RPBE run on Mn₂Ba₃O₈ (R3̄m), +1.5% uniaxial strain along [0001] finished: magnetic moment = 0.31 μ_B/atom
DFT-PBE run on magnesiochromite (Cr₂MgO₄), on the lattice of MgTi2O4 finished: magnetic moment = 0.86 μ_B/atom
DFT-r2SCAN run on AlNi₂VO₆ (R3) finished: magnetic moment = 0.40 μ_B/atom
DFT-r2SCAN run on manganite (HMnO₂) (remark: not the ground state) finished: magnetic moment = 1.00 μ_B/atom
DFT (LDA) run on Ni₂Fe (Fd3̄m) finished: magnetic moment = 1.27 μ_B/atom [experiment: Ni2Fe (alloy, Fm-3m): saturation moment per atom 1.444 μB (2 K, SQUID)]
DFT (LDA) run on Sn₂NiCo (P4/mmm) finished: magnetic moment = 0.08 μ_B/atom
DFT-PBEsol run on IrCo3 (P-6m2) finished: magnetic moment = 1.32 μ_B/atom
DFT (LDA) run on Ni2SiO4 (Fd-3m), spins alternating (001) planes finished: magnetic moment = 0.00 μ_B/atom